Computed values

Ga6BAs7 (R3m) by revPBE0 → calculated E_gap 1.24 eV
zinc-blende ZnSe (F-43m) by HSEsol → calculated E_gap 2.28 eV; vs experimental value: band gap = 2.67 eV (cubic, 300 K)
ScIn2N3 (P-3m1), -1.5% biaxial strain in the (0001) plane by QSGW → calculated E_gap 2.50 eV
BaZrN₂ (P4/nmm) by HSE → calculated E_gap 2.09 eV; vs experimental value: band gap = 1.97 eV (polycrystal, optical absorption edge)